Computed values

compound; space group; system; observed; method; remark; calculated lowest direct band-gap energy E_dir [eV]
Y2ScInN4; P2/m; -; -; LDA; -; 0.635
BaZnAsF; P4/nmm; on the lattice of BaCdAsF; -; r²SCAN; -; 0.313
defect chalcopyrite mercury gallium selenide; I-4; -2% biaxial strain in the (110) plane; unstrained HgGa2Se4 (thiogallate, I-4): smallest direct gap = 1.95 eV (300 K, optical); PBE+D3(BJ); -; 0.935
Ba2ZrSnO6; P4/mmm; -0.5% uniaxial strain along [100]; unstrained BaZr0.5Sn0.5O3 (alloy, Pm-3m): band gap = 4.2 eV (UV-vis diffuse reflectance at room temperature); PBEsol; -; 2.622
ferroelectric orthorhombic zirconia; -; -3% biaxial strain in the (001) plane; unstrained ZrO2 (monoclinic, P21/c): smallest direct gap = 5.3 eV (electron energy loss spectroscopy); HSE06@PBE; -; 5.824
PbTi2SnO6; P4/mmm; at 6 GPa; -; HSE06; -; 2.224
sulfur (S); P3121; -; -; PBEsol0; -; 3.834
SnWO5; I4mm; -; -; r²SCAN; -; 2.527
InGaO3; Cm; -1.6% uniaxial strain along [001]; unstrained InGaO3 (β-Ga2O3 type, C2/m): band gap = 3.3 eV (approximate); HSE06@PBE; -; 2.985
PbSrTi2O6; Fm-3m; +1% uniaxial strain along [001]; -; AM05; -; 1.844
Cd3PbS2Se2; Pm; on the lattice of Cd3HgS2Se2; -; HSE06@PBE; -; 2.317
Cs2LiSbI6; Fm-3m; -; -; r²SCAN; -; 2.421
Sc2GaN3; I4/mmm; on the lattice of Sc2InN3; -; SCAN; -; 1.055
dolomite-type BaB2TiO6; R-3; +3% uniaxial strain along [0001], other dimensions held; -; GLLB-SC; -; 4.879
Co3InPbS2; R-3m; -; -; LDA; doubtful: the gap is so narrow that the bands may be crossed or inverted; 0.162
LiScCoH5; P4/nmm; +1.5% biaxial strain in the (001) plane; -; TPSS; -; 0.216